First-principles data

Mo3WSe8 [Pm]
functional: HSE06+D3
energy relative to the R3m order: 0.717 meV/atom

CaLa₂CoO₆ [#148]
functional: DFT-LDA
density of states within about 0.2 eV of the Fermi level: 0.603 states/eV per atom
spin polarisation near the Fermi level: -99.76 %
largest spin moment on one atom: 0.759 μB

Y₄P₃Bi [#221]
functional: HSE06 hybrid DFT
volume: 24.9 Å³/atom

NbTa₄PtAl₂ [#6]
functional: HSE06 hybrid DFT
formation energy: -0.42 eV/atom

CdHgZn3Se5 [R3m]
functional: MACE-MPA-0 (machine-learned potential)
lowest optical phonon at the zone centre (negative if imaginary): 20.24 cm⁻¹

SiSe2 [C2/c]
functional: r²SCAN0
calculated smallest direct gap: 2.639 eV

CrBiO3 [Pm-3m]
functional: DFT (PBEsol)
remark: not the ground state
volume: 11.3 Å³/atom
measured: CrBiO3 (C2/c): volume = 11.77 Å³/atom (50 K, diffraction)

Nb4Ru4CN3 [Amm2]
functional: HSE06 hybrid DFT
calculated band gap: 0.00 eV

MoGe₂ [#180], in the unit cell of TaGe₂
functional: r2SCAN meta-GGA
mean distance to the nearest neighbour: 2.668 Å
mean distance from the Mo site to its 10 nearest neighbours: 2.788 Å

MgAl2SnO6 [P-3m1]
functional: vdW-DF-C09
remark: doubtful: it includes the strain energy of another functional's geometry
formation energy: -2.63 eV/atom

Zr₃TiSb₄ [#164]
functional: DFT-LDA
remark: doubtful: it includes the strain energy of another functional's geometry
formation energy: -0.67 eV/atom

SrCuAs [#129]
functional: DFT (PBEsol)
volume: 21.3 Å³/atom

La3CoO [Pm-3m]
functional: HSE06 hybrid DFT
remark: doubtful: it includes the strain energy of another functional's geometry
formation energy: -1.14 eV/atom

RbZnBi [#129], in the unit cell of KZnBi
functional: DFT (PBEsol)
calculated band gap: 0.00 eV

Ga₂TeSe [#186]
functional: DFT-LDA
remark: doubtful
electron effective mass: 0.08 m_e

LiAu₂F₄ [#227]
functional: WC
calculated band gap: 0.00 eV

K2TeBr4I2 [C2/m]
functional: DFT (PBEsol)
hole mass (harmonic mean over directions): 1.017 m_e

CrFe₃N₄ [#7]
functional: MACE-MPA-0 (machine-learned potential)
volume: 9.5 Å³/atom

CSe2 [C2/c]
functional: r²SCAN+D3(BJ)
mean distance from the Se site to its first shell of neighbours: 1.692 Å

BaYFe₂O₅ [#123]
functional: OFR2
remark: not the ground state
calculated band gap: 0.00 eV

SnC [#156]
functional: r²SCAN+D3(BJ)
formation energy: 0.67 eV/atom

Mn2Ag3 [I4/mmm]
functional: MACE-MPA-0 (machine-learned potential)
remark: not the ground state
elastic constant C44: 61.33 GPa
Poisson's ratio (Hill average): 0.388

RuNi₅ [#38], biaxial ε_∥ = +3.6%, (010) plane
functional: PBEsol+DMFT
largest lasting moment of a d shell in the paramagnet: 0.395 μB
largest instantaneous moment of a d shell: 1.579 μB
mass enhancement of the quasiparticles: 2.078

ZrMo₂O₈ [#12]
functional: DFT-LDA
electron effective mass: 0.97 m_e